Q: What does r2SCAN meta-GGA give for Pd5Ba2As4 in No. 69?
A: The mean Bader charge on barium atoms is 1.35 e, the mean Bader charge on palladium atoms is -0.28 e and the mean Bader charge on arsenic atoms is -0.32 e.

Measurements on C14H10F2O4S2 (P-1) find a volume of 11.00 Å³/atom (100 K, diffraction).
Q: What does r²SCAN+rVV10 give for C14H10F2O4S2 in P-1?
A: The average volume per atom is 10.3 Å^3/atom.

Q: What does r2SCAN meta-GGA give for AuCu2Sc3 in No. 123?
A: The ħω_p (intraband, unscreened) is 5.11 eV, the minimum unscreened ħω_p over polarizations is 4.47 eV, the lowest plasmon energy ħω_pl is 12.53 eV, the quasi-static Q_LSPR (−ε_1/ε_2) at 633 nm is 0.50, the fraction of incident sunlight absorbed by an opaque specimen is 40 % and the daylight transmission at 10 nm thickness is 56 %.

Task: estimate the r2SCAN meta-GGA result for Zn2HgCs3F9 in No. 164.
Answer: effective mass of conduction electrons within the a–b plane 0.49 mₑ and m_e* along c 0.58 mₑ

Task: estimate the r2SCAN meta-GGA result for Pd12La2Sb7 in No. 147.
Answer: formation energy -0.69 eV per atom

Task: estimate the HSE06 hybrid DFT result for NpCs4Cl7 in No. 12.
Answer: computed E_g (direct) 3.79 eV

Q: What does HSE06 hybrid DFT give for NaRb2AsO4 in No. 11?
A: The computed electronic band gap is 5.46 eV.

Task: estimate the r2SCAN meta-GGA result for Pd7Mg2Sb2 in No. 44.
Answer: average volume per atom 16.8 Å^3/atom